Simulation summary

Task: estimate the r²SCAN result for La2Rh3Si [R-3m].
Answer: shortest Rh–Si distance 2.57 angstrom and shortest La–Rh distance 2.89 angstrom

Q: What does r²SCAN give for Ga3Y2La3O12 [Ia-3d]?
A: The incompressibility is 141 GPa.

Q: What does HSE give for (NH3OH)C3H2O2N9 [P1]?
A: The calculated Eg (direct) is 2.43 eV and the calculated band gap including spin-orbit coupling is 2.11 eV.

Q: What does GW (G₀W₀@r2SCAN) give for Zn4MgO5 [P3m1]?
A: The quasi-particle pole strength at the valence band top is 0.76 and the quasiparticle residue at the bottom of the conduction band is 0.82.

Task: estimate the r²SCAN result for YCu3Te3 [R-3].
Answer: bulk modulus −V(∂P/∂V) 51.0 GPa

Q: What does r²SCAN give for K2Mg2Si2O7 [P-31m]?
A: The incompressibility is 122 GPa.

Q: What does r²SCAN give for TaInSe2 [P-6m2]?
A: The volume per atom is 23 Å^3/atom.

Q: What does r²SCAN give for AlTiZrSc [P4/nmm]?
A: The colour parameter L* is 82, the colour parameter a* is -3, the colour coordinate b* is 6 and the CIELAB chroma is 7.

Task: estimate the r²SCAN result for InAu5Sc6 [Immm].
Answer: volume per atom 20 Å^3/atom

Task: estimate the r2SCAN+U result for CaMn3O6 [P21/c].
Answer: formation energy -2.3 eV atom⁻¹

Q: What does r2SCAN+U give for InWOF2 [P4/mmm]?
A: The shortest W–O distance is 2.06 angstrom, the shortest W–F distance is 2.13 angstrom and the shortest In–F distance is 2.97 angstrom.

Q: What does r2SCAN+rVV10 give for Ag3Ho2CsTe5 [Cmcm]?
A: The E(VB) − E(VB−1) is 0.08 eV.

Task: estimate the HSE result for SnAu8Ca2 [C2/m].
Answer: calculated band gap Eg 0.0 eV

Q: What does HSE give for spinel Al2MgS4?
A: The calculated band gap Eg is 3.5 eV.
In experiments on Al2MgS4 (Pnma), the band gap is 4.33 eV (single crystal, 13 K, optical absorption).

Task: estimate the HSE result for PaGaTlCl6 [P-31c].
Answer: calculated band gap Eg 3.4 eV

Task: estimate the r²SCAN result for MgMnAu4Al2 [R-3m].
Answer: Mn 3d partial density of states at the Fermi level per eV per Mn atom 0.33, Au 5d partial density of states at the Fermi level per eV per Au atom 0.062 and Al 3p partial density of states at the Fermi level per eV per Al atom 0.33